First-principles data

1. Co4ZnMgS8 (space group F-43m): HSE06 atomic volume 16.1 Å³ per atom
2. Si2N2O (space group Cmc21): PBEsol atomic volume 12.0 Å³ per atom [measured: volume 11.70 Å³/atom (diffraction)]